DFT results

crystal	space group	method	longitudinal speed of sound [km/s]	transverse speed of sound [km/s]	Debye temperature [K]	experiment
NaCl-type potassium bromide	-	BLYP	2.94	1.69	162	longitudinal speed of sound = 3.08 km/s (at 298 K), transverse speed of sound = 1.696 km/s (rock salt, single crystal, 300 K, Hill average of single-crystal constants, ultrasonic pulse), Debye temperature = 180 K (calorimetric)
α-scandium	-	revTPSS	5.75	3.31	378	longitudinal speed of sound = 5.57 km/s, transverse speed of sound = 3.07 km/s, Debye temperature = 352 K (low-temperature limit (0 K))
face-centered cubic palladium	-	revPBE	4.30	1.95	257	longitudinal speed of sound = 4.599 km/s (298 K, quasi-isotropic), transverse speed of sound = 1.958 km/s (298 K, quasi-isotropic), Debye temperature = 275 K (from elastic constants, elastic constants extrapolated to 0 K)
tetragonal TlInTe2	I4/mcm	vdW-DF-cx	2.57	1.48	154	Debye temperature = 148 K (TlSe type)